Computed values

Crystal & Space group & Method & Electron-phonon coupling λ in r2SCAN & observed \\
\hline
CaGePdSi₂ & I4mm & linear response in r²SCAN & 0.70 & - \\
CaGaSi & P-6m2 & linear response in r²SCAN & 1.08 & - \\
CuNi₃Pb₄Zr₄ & P4̄3m & linear response in r²SCAN & 0.19 & - \\
CePt₅Si & P4/mmm & linear response in r²SCAN & 0.17 & - \\
NaPtH3 & Pm-3m & linear response in r²SCAN & 0.30 & - \\
Ge₃Hf₃Mo₂Re & Amm2 & linear response in r²SCAN & 1.05 & - \\
YNiAsO & P4/nmm & linear response in r²SCAN & 0.62 & - \\
ScCuCd & P-62m & linear response in r²SCAN & 0.47 & - \\
rock salt LaO & - & linear response in r²SCAN & 1.12 & electron–phonon coupling constant 0.68 (polycrystal, by McMillan's formula, McMillan equation) \\
InLaRh & P6̄2m & linear response in r²SCAN & 0.79 & - \\
L12 Pt3Pb & Pm-3m & linear response in r²SCAN & 0.21 & - \\
BeRu₂Si & Fm3̄m & linear response in r²SCAN & 0.45 & - \\
PtCuBe2 & P4/mmm & linear response in r²SCAN & 0.63 & - \\
Ba₂Cd & I4/mmm & linear response in r²SCAN & 0.39 & - \\
cubic Nb₃Sn & - & linear response in r²SCAN & 2.94 & electron–phonon coupling constant 1.67 \\
TeTi₃ & Pm3̄m & linear response in r²SCAN & 1.43 & - \\
CdTcZr₂ & P4/mmm & linear response in r²SCAN & 0.73 & - \\
Au₂Ra & P6/mmm & linear response in r²SCAN & 0.26 & - \\
Cu₂NiPdSr₄ & P6̄m2 & linear response in r²SCAN & 0.17 & - \\
LuRh₂Y & P4/mmm & linear response in r²SCAN & 0.08 & - \\